Calculated properties

Calculations on Bi at the Sn position (BiSn) in lead metastannate (PbSnO3) (R-3, rhombohedral) (sublattice concentration 1/8) with r2SCAN yield a theoretical widest DOS gap near the Fermi level EF of 1.677 eV and a theoretical E_gap (HOMO-LUMO) of 0.435 eV. In experiments on undoped PbSnO3 (Fd-3m), the band gap is 2.8 eV (powder, UV-vis diffuse reflectance).
With HSE06, we obtain for MnCsTe2 (P-1, triclinic) a theoretical widest DOS gap near the Fermi level EF of 0.707 eV, a theoretical E_gap (HOMO-LUMO) of 0.101 eV and a max. atomic spin moment ms of 4.294 μB.
Calculations on Li2BaSiSSe3 (Cm) with GW (G₀W₀@r2SCAN) yield a theoretical widest DOS gap near the Fermi level EF of 3.489 eV and a theoretical E_gap (HOMO-LUMO) of 3.489 eV.
Calculations on Pd substituting for Li in ilmenite-type LiNbO3 (R-3) (1 in 8) with r2SCAN+rVV10 yield a theoretical widest DOS gap near the Fermi level EF of 0.986 eV and a theoretical E_gap (HOMO-LUMO) of 0.000 eV. In the lab, undoped LiNbO3 (R3c) shows a band gap of 4.0 eV (approximate value).
Calculations on P at the N position (PN) in Ag3NO3Se (R3c, rhombohedral) (sublattice concentration 1/4) with HSE06 yield a theoretical widest DOS gap near the Fermi level EF of 1.758 eV and a theoretical E_gap (HOMO-LUMO) of 1.758 eV.
With PBE0, we obtain for LuVO4 (C2/c) a theoretical widest DOS gap near the Fermi level EF of 5.082 eV and a theoretical E_gap (HOMO-LUMO) of 5.082 eV. As measured, LuVO4 (I41/amd) has a band gap of 3.79 eV (normal-incidence reflectance maximum).
Calculations on Sn at the P position (SnP) in skutterudite iridium triphosphide (sublattice concentration 1/24) with HSE06 yield a theoretical widest DOS gap near the Fermi level EF of 0.392 eV and a theoretical E_gap (HOMO-LUMO) of 0.000 eV.
With HSE06, we obtain for Lu at the Ba position (LuBa) in high-temperature barium metasilicate (Lu doping level: 12.5%) a theoretical widest DOS gap near the Fermi level EF of 5.486 eV and a theoretical E_gap (HOMO-LUMO) of 0.000 eV.